{"compound": "ordered ZnS0.5Se0.5", "space_group": "#156", "system": "under biaxial strain of -1.5% in the (0001) plane", "method": "DFT-PBE", "volume [Å³/atom]": 21.4}
{"compound": "YAlO3", "space_group": "#167", "method": "DFT-PBEsol", "volume [Å³/atom]": 10.1, "measured": "YAlO3 (P63/mmc): volume = 12.34 Å³/atom (diffraction)"}
{"compound": "body-centered cubic Na", "method": "DFT-PBEsol", "volume [Å³/atom]": 36.3, "measured": "volume = 39.49 Å³/atom (293 K, diffraction)"}
{"compound": "rock-salt AgBr", "space_group": "#225", "method": "PBEsol+D3", "volume [Å³/atom]": 22.2, "measured": "volume = 24.07 Å³/atom (diffraction)"}
{"compound": "PdAu2In3", "space_group": "#160", "system": "under 4 GPa pressure", "method": "MACE-MPA-0 (machine-learned potential)", "volume [Å³/atom]": 22.0}
{"compound": "PtMoSe4", "space_group": "#164", "method": "optB88-vdW", "volume [Å³/atom]": 22.3}
{"compound": "antifluorite Li2Se", "space_group": "#225", "method": "DFT-PBEsol", "volume [Å³/atom]": 17.5, "measured": "volume = 18.05 Å³/atom (diffraction)"}
{"compound": "W", "method": "DFT-PBE", "volume [Å³/atom]": 16.1, "measured": "volume = 15.85 Å³/atom (298 K, diffraction)"}